| Compound | Symmetry | System | Functional | Remark | Result | experiment |
|---|---|---|---|---|---|---|
| ScSbSe2Te | Cm | sheet, 2 layers | DFT-LDA | doubtful | EA 4.82 eV | - |
| K₂MgC₂O₆ | R3̄m, No. 166 | neutral interstitial H (Hᵢ), 33-site supercell | r2SCAN meta-GGA | - | net spin magnetic moment per cell 1 μB; maximum local spin moment 0.358 μB | - |
| K₂Pb₂AsSb | P3m1, No. 156 | - | MACE-MPA-0 (machine-learned potential) | - | Hill shear modulus 8.25 GPa; Hill-averaged Young's modulus 21.56 GPa; c11 29.27 GPa; c12 13.60 GPa; c13 13.43 GPa; c33 27.87 GPa | - |
| YSc2Zn | P4/mmm | Mg substituting for Zn, 1 in 8 | r2SCAN meta-GGA | - | average DOS within approximately ±0.4 eV of the Fermi level 1.182 states/eV per atom | - |
| Zn2PN3 | Cmc21 | As substituting for P, 1 in 6 | r2SCAN meta-GGA | - | computed largest eigenvalue gap in the neighborhood of the Fermi level 2.877 eV; computed energy separation between the highest filled and lowest empty states 2.877 eV | undoped Zn2PN3 (Cmc21): band gap 4.2 eV (powder, N K-edge X-ray emission and absorption spectroscopy) |
| Ti₃SiO₈ | P2/m, No. 10 | substitutional Bi on the Si site (BiSi), 1 of 4 replaced | r2SCAN meta-GGA | - | net spin magnetic moment per cell 1 μB; maximum local spin moment 0.154 μB | - |
| Ti₂AlSn | P4/mmm, No. 123 | neutral Al on the Sn site (AlSn), supercell size: 32 atoms, reference: pure elements | r2SCAN meta-GGA | - | ΔEf -0.37 eV | - |
| Y₂Ni₄CuAs₃ | P4̄m2, No. 115 | neutral Y self-interstitial (Yᵢ), 30-site supercell | r2SCAN meta-GGA | - | average DOS within approximately ±0.4 eV of the Fermi level 0.469 states/eV per atom | - |
| WMo₃N₂ | P4̄m2, No. 115 | neutral Mo vacancy defect (VMo) (site 2 of 3), supercell size: 24 atoms, reference: pure elements | HSE06 hybrid DFT | doubtful: it includes the strain energy of another functional's geometry | ΔEf 1.53 eV | - |
| CaIrRu | Imma, No. 74 | - | DFT (PBEsol) | - | Debye temperature derived from elastic moduli 275.2 K | - |
| Ni10Ag2ZnSb3 | Pmm2 | close pair | r²SCAN+rVV10 | - | average DOS within approximately ±0.4 eV of the Fermi level 0.743 states/eV per atom; pair interaction energy E_int (negative values indicate attraction) -0.791 eV | - |
| Cs₃RbCu₂As₂ | Pm, No. 6 | substitutional Ba on the Rb site (BaRb), 1 of 4 replaced | HSE06 hybrid DFT | - | computed energy separation between the highest filled and lowest empty states 0.000 eV | - |
| Pt₇Ag | Fm3̄m, No. 225 | neutral Ag vacancy defect (VAg), 32-site supercell | HSE12s | - | average DOS within approximately ±0.4 eV of the Fermi level 0.916 states/eV per atom | - |
| BaRh₂Zn₂ (100) surface | I4/mmm, No. 139 | t_film = 11.2 Å | HISS | - | work function Φ 3.46 eV | - |
| Heusler Co2FeGe | Fm-3m | - | LAK | - | average DOS within approximately ±0.4 eV of the Fermi level 0.210 states/eV per atom; spin polarization P close to the Fermi level 47.32 %; maximum local spin moment 3.152 μB | - |
| NaHF₂ | Pnnm, No. 58 | - | r2SCAN meta-GGA | doubtful: two programs disagree under PBEsol | c lattice constant 3.347 angstrom | - |
| Cu₂SiSe₄ (101) surface | I4̄2m, No. 121 | t_film = 9.5 Å | PBEsol+DMFT | - | highest long-lived on-site d-electron moment in the paramagnetic (PM) phase 0.023 μB; largest instantaneous d-shell magnetic moment 0.418 μB; quasi-particle mass in units of the bare band mass 1.008 | - |
| CoPt₅ | P6̄2m, No. 189 | substitutional Al on the Pt site (AlPt) (next to 2 Co and 10 Pt), 1 of 30 replaced | PBEsol+DMFT | - | highest long-lived on-site d-electron moment in the paramagnetic (PM) phase 1.705 μB; largest instantaneous d-shell magnetic moment 1.964 μB | - |
| Hf2Ti3Ge4 | P21/c | (100) surface, 12.9 Å film | r2SCAN meta-GGA | - | work function Φ 4.89 eV | - |
| NbSi (001) surface | P2₁3, No. 198 | t_film = 5.0 Å | DFT (PBEsol) | - | E_surf 2.11 J/m2 | - |
| TaCu₂Zn₃ | P4/mmm, No. 123 | neutral Cu on the Ta site (CuTa), 24-site supercell | r2SCAN meta-GGA | - | average nearest-neighbor outward relaxation at the defect site -0.052 angstrom; largest host-atom relaxation distance 0.078 angstrom | - |
| Y₅ZrN₆ | C2/m, No. 12 | substitutional C on the N site (CN) (site 1 of 2), 1 of 18 replaced | HSE06 hybrid DFT | - | ΔE_sub 2.64 eV | - |
| alpha-CuInSe₂ | - | substitutional Hg on the Cu site (HgCu), 1 of 8 replaced | vdW-DF3-opt1 | doubtful: it includes the strain energy of another functional's geometry | ΔE_sub 0.92 eV | - |
| BSi₂P | I4̄2d, No. 122 | - | r²SCAN+D4 | - | mean atomic volume 15.1 Å3/atom | - |